First-principles data

| formula | symmetry | case | method | result | experimental value |
|---|---|---|---|---|---|
| AlIrRuHf | F-43m | uniaxial [111] strain of +1% | HSEsol | calculated min. direct gap 0.632 eV; elastic strain energy 1.617 meV/atom; uniaxial stress σ (positive in tension) 3.590 GPa | - |
| scheelite-type YVO4 | I41/a | -2% uniaxial strain along [001] | HSE06 | calculated min. direct gap 4.384 eV | unstrained YVO4 (zircon, I41/amd): band gap = 3.8 eV (single crystal, optical absorption and reflectance) |
| AlCsS2 | C2/c | - | PBEsol+D3 | calculated min. direct gap 3.350 eV | - |
| InIrZrMg | F-43m | - | HSE06 | calculated min. direct gap 1.873 eV; harmonic average of the effective mass of holes over crystal directions 0.522 m₀; GH 58.61 GPa; Hill Young's modulus EH 154.9 GPa; c11 178.0 GPa; c12 127.7 GPa | - |
| SiSn | P63mc | (0001)-plane biaxial strain: +1% | HSE06 | calculated min. direct gap 0.757 eV; elastic strain energy 2.561 meV/atom; average in-plane stress (σxx + σyy)/2 (tensile > 0) 1.490 GPa | - |
| K5PS | P4/mmm | - | DD-r2SCANH | calculated min. direct gap 1.853 eV | - |
| Ba2GeO4 | I4/mmm | - | HSE06 | calculated min. direct gap 4.561 eV | - |
| SiO2 | C2 | (010)-plane biaxial strain: -0.8% | evGW0@r2SCAN | calculated min. direct gap 9.224 eV | unstrained SiO2 (P42/mnm): optical gap = 8.75 eV (single crystal, 290 K, optical absorption threshold) |
| Ga2Al3As3Sb2 | Imm2 | +3% biaxial strain in the (001) plane, other dimensions held | r²SCAN | calculated min. direct gap 0.889 eV | - |
| AsTe2 | C2/m | cell parameters taken from SbTe2 | HISS+SOC | calculated min. direct gap 0.485 eV | - |
| r-BN | R3m | uniaxial [11-20] strain of +3% | TPSSh | calculated min. direct gap 5.557 eV | BN (hexagonal (layered), P63/mmc): smallest direct gap = 6.42 eV (film, 300 K, photocurrent excitation spectroscopy) |
| Hg4SSe3 | Cm | - | revM11 | calculated min. direct gap 3.857 eV | - |
| AlInP2 | P3m1 | (0001)-plane biaxial strain: +3% | PBEsol+D3(BJ) | calculated min. direct gap 1.328 eV | In0.5Al0.5P (zincblende random alloy, F-43m): smallest direct gap = 2.6 eV (film, low-temperature optical absorption) |
| InSi3C3N | Pm | - | HSE06 | calculated min. direct gap 3.592 eV | - |
| BaO | P63mc | - | HSE06 | calculated min. direct gap 3.775 eV | BaO (NaCl type, Fm-3m): smallest direct gap = 3.98 eV (single crystal, 2 K, direct gap at X point) |
| Al4P3As | P-4m2 | uniaxial [100] strain of +1.6% | WC | calculated min. direct gap 1.285 eV | - |